Calculations on AgCrMn3O8 (#12) with DFT-PBEsol (remark: doubtful: the gap is so narrow that the bands may be crossed or inverted) yield a computed lowest direct band-gap energy E_dir of 0.163 eV.
Calculations on MgZnTe2 (#160) with PBE+D3(BJ) yield a computed lowest direct band-gap energy E_dir of 1.393 eV.
Calculations on HfGeSi4N8 (I-4) (-3% biaxial strain in the (001) plane) with DFT-PBE yield a computed lowest direct band-gap energy E_dir of 2.543 eV.
Calculations on trigonal Se (P3121) with WC+SOC yield a computed lowest direct band-gap energy E_dir of 0.963 eV. In the lab, it shows a smallest direct gap of 1.95 eV (at an unstated temperature).
With PBE+D3, we obtain for InGaS2 (P-6m2) (on the lattice of InGaSe2) a computed lowest direct band-gap energy E_dir of 0.423 eV.
With WC, we obtain for LaCuOSe (#129) a computed lowest direct band-gap energy E_dir of 1.393 eV. Experiment gives LaCuOSe (P4/nmm) a band gap of 2.8 eV (powder, diffuse reflectance absorption edge).
With DFT-PBEsol, we obtain for GaAlN2 (P3m1) (+1% biaxial strain in the (0001) plane) a computed lowest direct band-gap energy E_dir of 2.771 eV.
Calculations on Cs6AuCuO2 (P-6m2) (+1% biaxial strain in the (0001) plane) with DFT-PBEsol yield a computed lowest direct band-gap energy E_dir of 1.543 eV.
Calculations on Cs2SnCdCl6 (P4/mmm) with DFT-PBEsol (remark: doubtful: the gap is so narrow that the bands may be crossed or inverted) yield a computed lowest direct band-gap energy E_dir of 1.248 eV.
Calculations on Cu2CdGeSe4 (#121) with HSE03 yield a computed lowest direct band-gap energy E_dir of 0.527 eV. As measured, it has a band gap of 1.14 eV (powder, external quantum efficiency edge).
Calculations on NbSbO5 (#9) with HSE06@PBE yield a computed lowest direct band-gap energy E_dir of 3.776 eV.
Calculations on Sc2F3Cl3 (#187) (using the Lu2F3Cl3 cell parameters) with r2SCAN+rVV10 yield a computed lowest direct band-gap energy E_dir of 1.962 eV.
Calculations on In2SeS (#160) (P = 4 GPa) with HSE06@PBE yield a computed lowest direct band-gap energy E_dir of 1.208 eV.
Calculations on M'-YTaO4 (biaxially strained by -1.5% in the (100) plane) with HSE06@PBE yield a computed lowest direct band-gap energy E_dir of 6.356 eV. As measured, unstrained YTaO4 (C2/c) has a band gap of 5.0 eV (transmittance).
Calculations on SrAgSBr (#129) with DFT-r2SCAN yield a computed lowest direct band-gap energy E_dir of 1.765 eV.
With r2SCAN+D3(BJ), we obtain for In3AlGa2P6 (#157) a computed lowest direct band-gap energy E_dir of 1.484 eV.
Calculations on Sb2SSeI2 (#31) (shear strain of +5.4% between the [100] and [001] directions) with PBE+D3(BJ) yield a computed lowest direct band-gap energy E_dir of 1.469 eV.
With GW (G₀W₀@PBE), we obtain for ScPtSb (#216) (using the ScNiSb cell parameters) a computed lowest direct band-gap energy E_dir of 1.902 eV.
With HSEsol, we obtain for SiGe (#4) a computed lowest direct band-gap energy E_dir of 1.356 eV.
Calculations on ScGaAl2N4 (#8) (biaxially strained by +2.4% in the (010) plane) with DFT-HSE06 yield a computed lowest direct band-gap energy E_dir of 4.089 eV.
With PBE0@PBE, we obtain for Ba3ZrHf2O9 (#123) (using the Pb3ZrHf2O9 cell parameters) a computed lowest direct band-gap energy E_dir of 6.147 eV.
With revTPSS, we obtain for rutile SnO2 (#136) (+1.6% biaxial (001) strain at constant perpendicular cell length) a computed lowest direct band-gap energy E_dir of 0.730 eV. Experiment gives SnO2 (P42/mnm) a band gap of 3.7 eV (n-type).
Calculations on AlBN2 (#8) with HSEsol yield a computed lowest direct band-gap energy E_dir of 2.232 eV.
Calculations on ScGaSi2O7 (C2) (on the lattice of ScInSi2O7) with PBE0 yield a computed lowest direct band-gap energy E_dir of 6.164 eV.